Formula & Symmetry & Case & Functional & Calculated band gap [eV] & measured \\
\hline
Mg4SnSeS2Te2 & Pm & - & DFT (PBEsol) & 0.48 & - \\
LaRu$_2$Si$_2$N(100) slab & I4/mmm & 8.1 Å slab & HSE06 hybrid DFT & 0.00 & - \\
Au2Sb & P63/mmc & (11-20) surface, 8.3 Å film & r²SCAN+SOC & 0.00 & - \\
In$_2$BP$_3$(100) slab & I$\bar{4}$m2 & 3.7 Å slab & r2SCAN meta-GGA & 0.74 & - \\
TiSn$_2$TaSe$_5$S$_3$ & Pm & - & DFT-LDA & 0.00 & - \\
U$_2$Ru$_2$Sn(100) slab & P4/mbm & 3.7 Å slab & mBEEF & 0.00 & - \\
Sb2TeSe2 & C2/m & - & DFT (PBEsol) & 0.00 & - \\
MgPt$_3$Ga$_3$(10$\bar{1}$1) slab & R$\bar{3}$ & 11.0 Å slab & DFT (PBEsol) & 0.00 & - \\
Pt$_4$CuAl$_3$(100) slab & Fmmm & 4.0 Å slab & r2SCAN meta-GGA & 0.00 & - \\
HfZr$_2$Ru$_3$Co$_3$Al$_3$ & Imm2 & - & HSE06 hybrid DFT & 0.66 & - \\
TiNbO4 & - & (110) film, about 7 Å thick ({100} on the underlying tetragonal axes), with S for the outermost O & HSE06 hybrid DFT & 0.00 & - \\
NbNi8 & I4/mmm & (100) surface, 15.0 Å film & r2SCAN meta-GGA & 0.00 & - \\
Pd$_2$Au$_3$In$_8$(100) slab & Cmmm & 9.2 Å slab & HSE06 hybrid DFT & 0.00 & - \\
ScHfZr$_2$(001) slab & Pnma & 6.4 Å slab & DFT (PBEsol) & 0.00 & - \\
MgS & Cm & - & HSE06 hybrid DFT & 4.54 & - \\
KTlSe$_2$ & I4/mcm & - & TASK & 1.78 & - \\
GeSiCSn & Pmm2 & (100) surface, 5.4 Å film & HSE06 hybrid DFT & 0.00 & - \\
ordered In$_{0.5}$Al$_{0.5}$As$_{0.5}$P$_{0.25}$Sb$_{0.25}$ & Cm & - & HISS & 1.18 & - \\
YRhGe(110) slab & Pnma & 7.2 Å slab & HISS & 0.00 & - \\
CaB$_2$C$_2$ & I4/mcm & - & evGW0@r²SCAN & 1.15 & - \\
Ti$_2$Pd$_3$(100) slab & Cmcm & 14.1 Å slab & vdW-DF2 & 0.00 & - \\
InAl$_2$BAs$_4$ & R3m & - & HSE12 & 0.36 & - \\
ZrSe$_2$ & P6$_3$mc & 2D sheet, 3-layer stack & HSE06+D3 & 1.09 & ZrSe2 (P-3m1): band gap 1.1 eV (film, doped, 1 layer, 300 K, ARPES) \\
ordered Si$_{0.75}$Ge$_{0.25}$O$_2$ & P$\bar{4}$ & - & HSE06 hybrid DFT & 7.16 & - \\